First-principles data

Calculations on YCo2Ge2 (space group I4/mmm) (wavelength: 633, thickness: 10) with GGA-PBEsol yield a polarised reflectance contrast ΔR at 633 nm of 21 points, a mean absorption cross section per unit volume of a small sphere in water at wavelengths from 400 to 700 nm of 16.6 μm² per μm³, a mean absorption cross section per unit volume of a small sphere in water at wavelengths from 700 to 1350 nm of 7.7 μm² per μm³ and an average interband ε$_2$ from 800 to 2500 nm of 30.6.

With r²SCAN, we obtain for the (112) surface of tetragonal Hf$_4$NiAs (hafnium nickel arsenide) (space group I422, no. 97) (treated as non-magnetic) a surface energy σ of 1.97 J/m2.

With r²SCAN, we obtain for Sr7Pt3 (space group P63mc) a total magnetic moment per atom of 0.00 Bohr magnetons per atom.

With r²SCAN, we obtain for Zr2Ni2Cu (space group Immm) an incompressibility of 154 GPa.

Calculations on the hexagonal Yb-Hg compound YbHg$_2$(11-21) surface (space group P6/mmm, no. 191) with r²SCAN yield an E$_{vac}$ − E$_F$ of 3.49 eV.

With HSE06, we obtain for tetragonal Zn$_5$SeS$_4$ (space group I-4, no. 82) a computed minimum vertical gap between the valence and conduction bands of 3.21 eV.

Calculations on the (010) surface of orthorhombic Nd$_2$GaSe (neodymium gallium selenide) (space group Cmcm, no. 63) with r2SCAN+rVV10 yield a surface energy σ of 0.71 J/m2.

With r2SCAN, from the optical spectrum, we obtain for half-Heusler NbCoSb a Drude plasma energy ħω_p of 3.02 eV.

Calculations on the monoclinic CaLaGa$_3$OS$_6$(11-1) surface (space group P2$_1$, no. 4) with r2SCAN+rVV10 yield a surface energy σ of 0.86 J/m2.

Calculations on trigonal MgSc$_2$S$_3$ (magnesium scandium sulfide) (space group P-3m1, no. 164) with r2SCAN, harmonic yield a min ω$_{opt}$(Γ) (r2SCAN, < 0 if imaginary) of 156 1/cm, a highest zone-centre mode frequency from r²SCAN, neglecting LO–TO splitting of 370 1/cm, a lowest phonon frequency at cell-doubling wave vectors from r2SCAN (negative values denote imaginary modes) of 72 1/cm, a frequency of the most unstable phonon mode from r2SCAN (negative, or 0 if all modes are stable) of 0 1/cm, a phonon cutoff frequency from r2SCAN of 370 1/cm and a first moment of the normalized r2SCAN phonon density of states of 231 1/cm.

With r²SCAN, we obtain for Cu2BeSiTe4 (space group I-4) (temperature: 300) a lattice thermal conductivity along the most conductive direction at 300 K (BTE, r2SCAN) of 11.35 W m⁻¹ K⁻¹, an isotope-pure κ$_{ph}$ at T = 300 K, averaged over directions (BTE, r2SCAN) of 11.56 W m⁻¹ K⁻¹, a four-phonon scattering rate of heat-carrying phonons normalized to their total rate at 300 K (Boltzmann equation, r2SCAN functional) of 12.9 %, a MFP below which phonons contribute 50% of κ$_{lat}$ at 300 K (r²SCAN, BTE) of 157.5 nm, a lattice thermal conductivity along the a axis at 300 K from the Boltzmann transport equation with r2SCAN of 11.09 W m⁻¹ K⁻¹ and a κ$_{ph}$(300 K) parallel to b from the Peierls–Boltzmann equation at the r²SCAN level of 11.09 W m⁻¹ K⁻¹.

Calculations on tetragonal GaTiTaO$_6$ (gallium titanium tantalum oxide) (space group P4$_2$nm, no. 102) with r2SCANh yield a computed energy gap of 3.26 eV.

Calculations on B2 TiCo with r²SCAN yield a largest local moment of 1.40 μ_B, a saturation magnetisation μ_0M_s of 0.39 T, an absolute spin polarisation at the Fermi level of 66 % and a lowest energy among non-FM spin configurations, referenced to FM of 84 meV per magnetic atom.

With r²SCAN, we obtain for orthorhombic Mn$_3$Co$_4$Ge$_6$ (manganese cobalt germanide) (space group Cmm2, no. 35) a spectral width of the hyperbolic region of 0.00 eV, a chroma of 4, a perceptual lightness L* of 76, an a* (+ red, − green) of 1, a b* color value (+ yellow, − blue) of 4 and a lowest principal plasma energy of 1.83 eV.

With r²SCAN, we obtain for tetragonal Np-Rh compound NpRh$_8$ (space group I4/mmm, no. 139) a ΔE$_f$ of -0.19 eV per atom.

Calculations on the rhombohedral HgZnSeS(01-15) surface (space group R3m, no. 160) with r²SCAN (remark: may be polar) yield a surface energy σ of 0.42 J/m2.

Calculations on orthorhombic BaCaZr$_2$O$_6$ (barium calcium zirconium oxide) (space group Imm2, no. 44) with r²SCAN yield an ε$_∞$ (r2SCAN) of 4.39.

With Boltzmann equation in r2SCAN, we obtain for Cd2B2O5 (space group P-1) a relative coherence contribution to the lattice thermal conductivity at 300 K (r2SCAN) of 16.31 %, a highest-to-lowest directional ratio of lattice thermal conductivity κ$_l$ at 300 K obtained by solving the BTE with r2SCAN force constants of 1.54, a minimum principal component of κ$_{ph}$(300 K) from the BTE at the r²SCAN level of 1.99 W m⁻¹ K⁻¹, a mean fractional phonon linewidth ⟨Γ/ω⟩ at T = 300 K from r²SCAN of 4.2 % and a r2SCAN BTE lattice thermal conductivity at 300 K, averaged over x, y and z of 2.42 W m⁻¹ K⁻¹.

Calculations on cubic Mg$_2$Si (magnesium silicide) (space group Fm-3m, no. 225) with HSEsol yield a volume of 20.9 Å3/atom. As measured, it has a volume of 21.22 Å³/atom (diffraction).

With r²SCAN, we obtain for the monoclinic Ag$_2$Ga$_2$SeS$_3$(11-1) surface (space group C2, no. 5) a surface energy σ of 0.43 J/m2.

With r2SCAN's bands fitted to HSE06's (with spin-orbit coupling), we obtain for K3Se2S (space group P-62m) a HSE06 band gap of the underlying bands, including spin–orbit coupling of 1.61 eV.

With r²SCAN, we obtain for cubic Ge$_3$P$_4$ (space group P-43m, no. 215) an incompressibility of 64 GPa.

Calculations on FeTaO4 (space group P2/c) with r²SCAN yield a total magnetic moment per atom of 0.00 Bohr magnetons per atom.

With r²SCAN, we obtain for the (11-3) surface of Sr2CaMoO6 (space group P21/c) a surface energy σ of 1.04 J/m2.